Simulation summary

In experiments on B2O3 (P3121), the volume is 9.05 Å³/atom (diffraction). DFT-HSE06 gives B₂O₃ (space group Cc) a cell volume per atom of 7.2 Å³ per atom.
DFT-r2SCAN predicts that the (111) surface of RbBiF4 (space group Pnma) has a valence band maximum below the vacuum level of 6.97 eV.